When Sc₃Co₂Si₃ (space group Cmcm) (under 10 GPa) is calculated with DFT-PBEsol, the unit cell dimension a is 3.817 angstrom, the b lattice parameter is 9.620 angstrom, the unit-cell parameter c is 12.43 angstrom, the mass density is 4.906 g cm⁻³, the mean nearest-neighbor separation is 2.400 angstrom and the shortest center-to-vertex distance in the Si coordination polyhedron is 2.216 angstrom.
When Ge₃SiO₈ (space group P2) (biaxially strained by +0.5% in the (001) plane) is calculated with DFT-r2SCAN, the unit cell dimension a is 4.275 angstrom, the b lattice parameter is 5.289 angstrom, the unit-cell parameter c is 4.691 angstrom, the mass density is 5.856 g cm⁻³, the mean nearest-neighbor separation is 1.823 angstrom and the shortest center-to-vertex distance in the Ge coordination polyhedron is 1.848 angstrom.
When PbSiSe₃ (space group R3m) is calculated with rev-vdW-DF2, the unit cell dimension a is 3.663 angstrom, the unit-cell parameter c is 32.62 angstrom, the mass density is 6.205 g cm⁻³ and the mean nearest-neighbor separation is 2.634 angstrom.
In the lab, unstrained TaN (P-6m2) shows a = 2.94, c = 2.89 Å (single crystal, single-crystal XRD). In the lab, unstrained TaN (phase not stated) shows a density of 14.1 g/cm³ (X-ray density). When θ-tantalum nitride (biaxially strained by +1% in the (0001) plane) is calculated with DFT-PBEsol, the unit cell dimension a is 2.955 angstrom, the unit-cell parameter c is 2.863 angstrom, the mass density is 14.95 g cm⁻³, the mean nearest-neighbor separation is 2.227 angstrom, the shortest center-to-vertex distance in the N coordination polyhedron is 2.227 angstrom and the maximum first-shell bond length around nitrogen is 2.227 angstrom.
We ran DFT-r2SCAN on CoPdNiSi₆ (space group P3m1) and found that its unit cell dimension a is 3.826 angstrom, its unit-cell parameter c is 9.701 angstrom, its mass density is 5.301 g cm⁻³ and its mean nearest-neighbor separation is 2.308 angstrom.
When In₄AsN₃ (space group P4̄3m) is calculated with DFT-PBE, the unit cell dimension a is 5.327 angstrom, the mass density is 6.331 g cm⁻³, the mean nearest-neighbor separation is 2.279 angstrom, the shortest center-to-vertex distance in the As coordination polyhedron is 2.518 angstrom and the maximum first-shell bond length around arsenic is 2.518 angstrom.
We ran DFT-PBEsol on Li₃Ni₃AgO₈ (space group R3̄m) (biaxially strained by +3% in the (0001) plane) and found that its unit cell dimension a is 6.016 angstrom, its unit-cell parameter c is 13.84 angstrom, its mass density is 4.970 g cm⁻³, its mean nearest-neighbor separation is 1.968 angstrom, its shortest center-to-vertex distance in the Ni coordination polyhedron is 1.897 angstrom and its maximum first-shell bond length around nickel is 2.104 angstrom.
We ran DFT-PBE on CoNiSi₂ (space group P2₁) (+1% uniaxial deformation along [001]) and found that its unit cell dimension a is 4.444 angstrom, its b lattice parameter is 4.451 angstrom, its unit-cell parameter c is 4.513 angstrom, its mass density is 6.465 g cm⁻³, its mean nearest-neighbor separation is 2.341 angstrom and its shortest center-to-vertex distance in the Si coordination polyhedron is 2.323 angstrom.
When Ba₂TiRuO₆ (space group Fm3̄m) is calculated with DFT-PBE, the unit cell dimension a is 8.047 angstrom, the mass density is 6.624 g cm⁻³ and the mean nearest-neighbor separation is 2.172 angstrom.
When Ir₂Pt₂GeSi₃ (space group Pm) is calculated with DFT-r2SCAN, the unit cell dimension a is 5.495 angstrom, the b lattice parameter is 3.574 angstrom, the unit-cell parameter c is 6.115 angstrom, the mass density is 12.88 g cm⁻³, the mean nearest-neighbor separation is 2.412 angstrom and the angle β between the conventional lattice vectors a and c is 90.13 deg.
We ran DFT-PBEsol on MgSnPbBr₆ (space group P312) (under 4 GPa) and found that its unit cell dimension a is 6.899 angstrom, its unit-cell parameter c is 6.162 angstrom, its mass density is 5.423 g cm⁻³, its mean nearest-neighbor separation is 2.671 angstrom, its shortest center-to-vertex distance in the Pb coordination polyhedron is 2.928 angstrom and its maximum first-shell bond length around lead is 2.928 angstrom.
When HfGeSi4N8 (space group R3m) is calculated with DFT (LDA), the unit cell dimension a is 5.656 angstrom, the unit-cell parameter c is 14.06 angstrom, the mass density is 6.083 g cm⁻³ and the mean nearest-neighbor separation is 1.852 angstrom.
When ZnCdBi₄O₁₂ (space group Pm) (biaxially strained by -1.6% in the (100) plane) is calculated with DFT-PBE, the unit cell dimension a is 5.598 angstrom, the b lattice parameter is 7.936 angstrom, the unit-cell parameter c is 5.758 angstrom, the mass density is 7.827 g cm⁻³, the mean nearest-neighbor separation is 2.127 angstrom and the shortest center-to-vertex distance in the Zn coordination polyhedron is 2.109 angstrom.
When HgSiN₂ (space group P3m1) (biaxially strained by +1.2% in the (112̄0) plane) is calculated with DFT-PBE, the unit cell dimension a is 3.155 angstrom, the unit-cell parameter c is 6.030 angstrom, the mass density is 8.295 g cm⁻³, the mean nearest-neighbor separation is 1.865 angstrom, the shortest center-to-vertex distance in the Si coordination polyhedron is 1.645 angstrom and the maximum first-shell bond length around silicon is 1.645 angstrom.
We ran DFT-PBEsol on FeNiB (space group Ima2) and found that its unit cell dimension a is 4.186 angstrom, its b lattice parameter is 4.987 angstrom, its unit-cell parameter c is 4.958 angstrom, its mass density is 8.043 g cm⁻³ and its mean nearest-neighbor separation is 2.112 angstrom.
We ran DFT-r2SCAN on In2GaAlO6 (space group Cm) (-3.6% biaxial strain in the (100) plane) and found that its unit cell dimension a is 12.76 angstrom, its b lattice parameter is 3.082 angstrom, its unit-cell parameter c is 5.735 angstrom, its mass density is 6.237 g cm⁻³, its mean nearest-neighbor separation is 1.911 angstrom and its shortest center-to-vertex distance in the Al coordination polyhedron is 1.738 angstrom.
We ran DFT-r2SCAN on GaBN₂ (space group P3m1) and found that its unit cell dimension a is 2.886 angstrom, its unit-cell parameter c is 14.37 angstrom, its mass density is 5.218 g cm⁻³, its mean nearest-neighbor separation is 1.668 angstrom, its shortest center-to-vertex distance in the B coordination polyhedron is 1.501 angstrom and its maximum first-shell bond length around boron is 1.534 angstrom.
When V2CN (space group P4/mmm) (-1.6% biaxial strain in the (110) plane) is calculated with DFT-PBE, the unit cell dimension a is 2.913 angstrom, the unit-cell parameter c is 4.074 angstrom, the mass density is 6.147 g cm⁻³, the mean nearest-neighbor separation is 2.035 angstrom, the shortest center-to-vertex distance in the N coordination polyhedron is 2.035 angstrom and the maximum first-shell bond length around nitrogen is 2.084 angstrom.
Experimentally, Cr3Te4 (C2/m) has a = 13.977, b = 3.93, c = 6.862 Å (synchrotron powder XRD, on the paper's own axes). When monoclinic Cr₃Te₄ (biaxially strained by -2% in the (010) plane) is calculated with DFT-PBE, the unit cell dimension a is 13.82 angstrom, the b lattice parameter is 4.063 angstrom, the unit-cell parameter c is 6.831 angstrom, the mass density is 6.547 g cm⁻³, the mean nearest-neighbor separation is 2.733 angstrom and the shortest center-to-vertex distance in the Te coordination polyhedron is 2.709 angstrom.
We ran DFT-PBEsol on TiTaW₂Mo₄ (space group P4/mmm) (biaxially strained by +1.5% in the (001) plane) and found that its unit cell dimension a is 4.523 angstrom, its unit-cell parameter c is 6.226 angstrom, its mass density is 12.78 g cm⁻³, its mean nearest-neighbor separation is 2.743 angstrom, its shortest center-to-vertex distance in the Mo coordination polyhedron is 2.740 angstrom and its maximum first-shell bond length around molybdenum is 2.750 angstrom.
When CoPtCu6 (space group P-6m2) is calculated with DFT-PBE, the unit cell dimension a is 5.213 angstrom, the unit-cell parameter c is 4.237 angstrom, the mass density is 10.58 g cm⁻³, the mean nearest-neighbor separation is 2.576 angstrom, the shortest center-to-vertex distance in the Pt coordination polyhedron is 2.607 angstrom and the maximum first-shell bond length around platinum is 2.618 angstrom.
When MgZnO₂ (space group P4̄m2) (biaxially strained by +0.5% in the (001) plane) is calculated with DFT-PBE, the unit cell dimension a is 3.299 angstrom, the unit-cell parameter c is 4.514 angstrom, the mass density is 4.112 g cm⁻³, the mean nearest-neighbor separation is 1.994 angstrom, the shortest center-to-vertex distance in the O coordination polyhedron is 1.989 angstrom and the maximum first-shell bond length around oxygen is 2.009 angstrom.
We ran PBE+U on K₂Ni₂Nb₄O₁₃ (space group C2/m) and found that its unit cell dimension a is 15.90 angstrom, its b lattice parameter is 3.958 angstrom, its unit-cell parameter c is 9.610 angstrom and its angle β between the conventional lattice vectors a and c is 99.50 deg.
We ran DFT-PBEsol on MnNF (space group Pmn2₁) (+1% uniaxial deformation along [001]) and found that its unit cell dimension a is 2.852 angstrom, its b lattice parameter is 9.587 angstrom, its unit-cell parameter c is 4.642 angstrom, its mass density is 4.602 g cm⁻³, its mean nearest-neighbor separation is 1.844 angstrom and its shortest center-to-vertex distance in the F coordination polyhedron is 1.943 angstrom.
We ran DFT-PBEsol on BaSrCrO3 (space group Imm2) (at 3 GPa) and found that its unit cell dimension a is 3.733 angstrom, its b lattice parameter is 3.817 angstrom, its unit-cell parameter c is 12.92 angstrom, its mass density is 5.861 g cm⁻³, its mean nearest-neighbor separation is 2.155 angstrom and its mean distance between the chromium site and the 4 closest atoms is 1.939 angstrom.
Measurements on TiCl2 (P-3m1) at ambient pressure find a = 3.561, c = 5.875 Å and a density of 3.13 g/cm³ (298 K). When TiCl2 (space group P-3m1) (at 1 GPa) is calculated with PBE+D3(BJ), the unit cell dimension a is 3.224 angstrom, the unit-cell parameter c is 6.147 angstrom, the mass density is 3.565 g cm⁻³, the mean nearest-neighbor separation is 2.454 angstrom, the shortest center-to-vertex distance in the Cl coordination polyhedron is 2.454 angstrom and the maximum first-shell bond length around chlorine is 2.454 angstrom.
We ran DFT-PBEsol on manganese metastannate (MnSnO₃) (space group R3c) (remark: not the ground state) and found that its unit cell dimension a is 5.382 angstrom, its unit-cell parameter c is 14.09 angstrom, its mass density is 6.248 g cm⁻³ and its mean nearest-neighbor separation is 2.062 angstrom.
We ran DFT-PBE on MnGeO4 (space group Cmmm) (-1% biaxial strain in the (001) plane) and found that its unit cell dimension a is 6.242 angstrom, its b lattice parameter is 6.284 angstrom, its unit-cell parameter c is 2.910 angstrom, its mass density is 5.574 g cm⁻³, its mean nearest-neighbor separation is 1.892 angstrom and its shortest center-to-vertex distance in the Ge coordination polyhedron is 1.892 angstrom.
As measured, unstrained SrSnO3 (perovskite, Pnma) has a density of 6.434 g/cm³ (from unit-cell volume). When tetragonal strontium stannate (space group I4/mcm) (+0.75% uniaxial deformation along [001]) is calculated with DFT-PBEsol, the unit cell dimension a is 5.657 angstrom, the unit-cell parameter c is 8.316 angstrom, the mass density is 6.347 g cm⁻³, the mean nearest-neighbor separation is 2.165 angstrom, the shortest center-to-vertex distance in the O coordination polyhedron is 2.054 angstrom and the maximum first-shell bond length around oxygen is 2.079 angstrom.
We ran DFT-r2SCAN on HfZrN₂ (space group Pmma) (biaxially strained by -1.2% in the (010) plane) and found that its unit cell dimension a is 5.387 angstrom, its b lattice parameter is 3.181 angstrom, its unit-cell parameter c is 5.408 angstrom, its mass density is 10.67 g cm⁻³, its mean nearest-neighbor separation is 2.248 angstrom and its shortest center-to-vertex distance in the Zr coordination polyhedron is 2.250 angstrom.
We ran PBE+D3(BJ) on AlB₇N₈ (space group Cm) (under 4 GPa) and found that its unit cell dimension a is 12.55 angstrom, its b lattice parameter is 2.558 angstrom, its unit-cell parameter c is 8.960 angstrom, its mass density is 2.649 g cm⁻³, its mean nearest-neighbor separation is 1.458 angstrom and its shortest center-to-vertex distance in the N coordination polyhedron is 1.381 angstrom.
We ran DFT-PBE on HfZr3N4 (space group P4/mmm) (-2.4% biaxial strain in the (001) plane) and found that its unit cell dimension a is 3.163 angstrom, its unit-cell parameter c is 9.261 angstrom, its mass density is 9.108 g cm⁻³, its mean nearest-neighbor separation is 2.237 angstrom, its shortest center-to-vertex distance in the Hf coordination polyhedron is 2.237 angstrom and its maximum first-shell bond length around hafnium is 2.283 angstrom.